DFT results

Within DFT (r2SCAN), intermetallic TaNb2MoCo8 (space group P3m1, #156) (at 10 GPa) (remark: doubtful) is found to have a V/N of 12.3 Å3/atom.
Y3Ni3Sn (space group Cmcm) was studied in DFT (r2SCAN), where its V/N equals 20.0 Å3/atom.
Within hybrid DFT (HSE06), Ag2GeTe3 (space group Cmc2_1, #36) (-3% equibiaxial strain in (100)) is found to have a V/N of 30.6 Å3/atom.
Within MACE-MPA-0 (machine-learned potential), intermetallic Sc2Ni9Ga (space group P4/mmm, #123) (-1.2% equibiaxial strain in (001)) is found to have a V/N of 12.2 Å3/atom.
platinum gallium germanide (Pt6GaGe) (space group I-42m, #121) (+1.6% equibiaxial strain in (001)) was studied in DFT (r2SCAN), where its V/N equals 15.3 Å3/atom.
Within PET-OMat-S (machine-learned potential), titanium telluride (TiTe) (space group I4_1md, #109) is found to have a V/N of 21.4 Å3/atom. In the lab, TiTe (P63/mmc) shows a volume of 20.34 Å³/atom (diffraction).
wurtzite-stannite Cu2HgGeS4 (+1.5% equibiaxial strain in (010)) was studied in hybrid DFT (HSE06), where its V/N equals 20.5 Å3/atom. In experiments on unstrained Cu2HgGeS4 (I-42m), the volume is 19.84 Å³/atom (diffraction).
Within N12, strontium rhodium iridium germanide (SrRhIrGe2) (space group I-4m2, #119) is found to have a V/N of 18.4 Å3/atom.
Within GAM, intermetallic Ta4VWMn2 (space group P4/mmm, #123) (+1% equibiaxial strain in (001)) is found to have a V/N of 15.6 Å3/atom.
Pt2Re2Se5Te3 (space group P3m1, #156) was studied in rev-vdW-DF2, where its V/N equals 22.6 Å3/atom.
Within hybrid DFT (HSE06), chalcopyrite AgGaS2 (space group I-42d, #122) ([100] axis strained uniaxially by +3%) is found to have a V/N of 21.8 Å3/atom. When unstrained AgGaS2 (I-42d) is measured, the volume is 21.15 Å³/atom (diffraction).
KZnBi (space group P4/nmm) was studied in WC, where its V/N equals 30.0 Å3/atom.